{"compound": "LaRhO3 (lanthanum rhodium oxide)", "space_group": "#167", "method": "DFT-r2SCAN", "volume [Å³ per atom]": 12.4, "measured": "LaRhO3 (Pnma): volume 12.43 Å³/atom (294 K, diffraction)"}
{"compound": "Ag4Ca7Si4", "space_group": "#215", "method": "DFT-r2SCAN", "volume [Å³ per atom]": 24.3}
{"compound": "Na3YBr6 (sodium yttrium bromide)", "space_group": "#163", "method": "r2SCAN+rVV10", "volume [Å³ per atom]": 29.3}
{"compound": "Th2Au", "space_group": "I4/mcm", "method": "DFT-r2SCAN", "volume [Å³ per atom]": 28.0, "measured": "volume 27.79 Å³/atom (diffraction)"}
{"compound": "PbZn4Cl12", "space_group": "P312", "method": "rev-vdW-DF2", "volume [Å³ per atom]": 23.2}
{"compound": "AlRe2Y2", "space_group": "#64", "method": "DFT-r2SCAN", "volume [Å³ per atom]": 21.4}
{"compound": "LaRhGe", "space_group": "Pnma", "method": "DFT-PBEsol", "volume [Å³ per atom]": 19.7}
{"compound": "Cs3NO4", "space_group": "#59", "method": "DFT-PBE", "volume [Å³ per atom]": 21.4}
{"compound": "Co3AlO6", "space_group": "R3", "method": "DFT-r2SCAN", "volume [Å³ per atom]": 8.5}
{"compound": "zincblende mercury(II) selenide", "space_group": "#216", "method": "DFT-r2SCAN", "volume [Å³ per atom]": 29.6, "measured": "volume 27.98 Å³/atom (diffraction)"}
{"compound": "PbFCl-type ClNpO", "method": "DFT-r2SCAN", "volume [Å³ per atom]": 18.5}
{"compound": "ThRh3", "space_group": "Pm-3m", "method": "DFT-PBE", "volume [Å³ per atom]": 17.6, "measured": "volume 17.73 Å³/atom (diffraction)"}
{"compound": "Sr2Pt2Cd", "space_group": "Immm", "method": "DFT-PBE", "volume [Å³ per atom]": 25.5, "measured": "volume 24.86 Å³/atom (293 K, diffraction)"}
{"compound": "Fe2Ge2U", "space_group": "#139", "method": "DFT-r2SCAN", "volume [Å³ per atom]": 17.0}
{"compound": "PbHfF8", "space_group": "Cmmm", "method": "r2SCAN+rVV10", "volume [Å³ per atom]": 13.5}
{"compound": "Ca5Pd2", "space_group": "#15", "method": "DFT-r2SCAN", "volume [Å³ per atom]": 30.1}